We ran vdW-DF-C09 on an yttrium dopant on a strontium site (YSr) in cubic SrF2 in Fm-3m, no. 225 (1/8 substitution) and found that its theoretical maximum bandgap in the neighbourhood of the Fermi energy is 6.489 eV and its theoretical HOMO-LUMO gap is 0.000 eV.
When a neutral zinc vacancy defect (VZn) (site 2 of 3) in MgZnO2 in Pm, no. 6 (24 atoms per supercell) is calculated with vdW-DF, the theoretical maximum bandgap in the neighbourhood of the Fermi energy is 2.152 eV and the theoretical HOMO-LUMO gap is 0.000 eV. In experiments on Mg0.5Zn0.5O (alloy), the band gap is 4.5 eV (film).
We ran DFT (PBE) on In substituting for Ti (site 1 of 2) in ZrTi3O8 in C222 (1 in 9) and found that its theoretical maximum bandgap in the neighbourhood of the Fermi energy is 1.958 eV and its theoretical HOMO-LUMO gap is 0.312 eV.
When a silicon dopant on a gallium site (SiGa) in GaAl3As4 in Amm2, no. 38 (1/8 substitution) is calculated with r²SCAN+D3(BJ), the theoretical maximum bandgap in the neighbourhood of the Fermi energy is 1.405 eV and the theoretical HOMO-LUMO gap is 0.000 eV. Experimentally, undoped Ga0.25Al0.75As (alloy, F-43m) has a band gap of 2.0 eV (300 K, indirect, Schottky barrier photoresponse).
We ran DFT (PBE) on Pb2ZrTiO6 in I4mm, no. 107 and found that its theoretical maximum bandgap in the neighbourhood of the Fermi energy is 2.340 eV and its theoretical HOMO-LUMO gap is 2.340 eV.
When wurtzite MgTe is calculated with r2SCAN meta-GGA, the theoretical maximum bandgap in the neighbourhood of the Fermi energy is 3.155 eV and the theoretical HOMO-LUMO gap is 3.155 eV. Measurements on it find a band gap of 3.49 eV (β, wurtzite, direct).
We ran GFN1-xTB (tight binding) on a neutral selenium-on-sulfur antisite (SeS) (site 2 of 4) in Mo3S4SeTe in Cm, no. 8 (27 atoms per supercell) (remark: doubtful: it relaxed to a cell whose proportions differ from the given one's by over 8%) and found that its theoretical maximum bandgap in the neighbourhood of the Fermi energy is 1.114 eV and its theoretical HOMO-LUMO gap is 1.114 eV.
When a neutral Al-on-Sc antisite in Y2ScAlN4 in R-3m (32-atom cell) is calculated with TPSS, the theoretical maximum bandgap in the neighbourhood of the Fermi energy is 0.333 eV and the theoretical HOMO-LUMO gap is 0.333 eV.
We ran rSCAN on a neutral Ca vacancy in cotunnite-type CaH2 in Pnma (24-atom cell) and found that its theoretical maximum bandgap in the neighbourhood of the Fermi energy is 2.798 eV and its theoretical HOMO-LUMO gap is 2.798 eV.
When chalcopyrite LiInSe2 in I-42d, no. 122 is calculated with DFT (PBEsol), the theoretical maximum bandgap in the neighbourhood of the Fermi energy is 1.595 eV and the theoretical HOMO-LUMO gap is 1.595 eV. When LiInSe2 (Pna21) is measured, the band gap is 2.83 eV (300 K, UV-vis-NIR transmission).
When Cu substituting for Pt in Cs2PtC2 in P-3m1 (1 in 6) is calculated with HSE06 hybrid DFT, the theoretical maximum bandgap in the neighbourhood of the Fermi energy is 1.625 eV and the theoretical HOMO-LUMO gap is 0.000 eV.
When wurtzite InN in P63mc is calculated with WC, the theoretical maximum bandgap in the neighbourhood of the Fermi energy is 0.209 eV and the theoretical HOMO-LUMO gap is 0.000 eV. In the lab, it shows a band gap of 0.7 eV (300 K, direct).
We ran DFT-LDA on a neutral scandium vacancy defect (VSc) in MgScGaO4 in R3m, no. 160 (28 atoms per supercell) and found that its theoretical maximum bandgap in the neighbourhood of the Fermi energy is 2.679 eV and its theoretical HOMO-LUMO gap is 0.000 eV.
When a neutral antimony vacancy defect (VSb) in a sheet of SbP (32-atom simulation cell, biaxially strained in-plane by +4.5%) is calculated with DFT (PBE), the theoretical maximum bandgap in the neighbourhood of the Fermi energy is 0.216 eV and the theoretical HOMO-LUMO gap is 0.000 eV.
We ran HSE06@PBE on a neutral tellurium vacancy defect (VTe) (site 2 of 4) in MgCd4STe4 in Cm, no. 8 (30 atoms per supercell) and found that its theoretical maximum bandgap in the neighbourhood of the Fermi energy is 1.972 eV and its theoretical HOMO-LUMO gap is 1.972 eV.
When a neutral gallium-on-indium antisite (GaIn) (site 2 of 4) in In4GaAlP6 in P1, no. 1 (36 atoms per supercell) is calculated with revPBE+D3(BJ), the theoretical maximum bandgap in the neighbourhood of the Fermi energy is 1.096 eV and the theoretical HOMO-LUMO gap is 1.096 eV.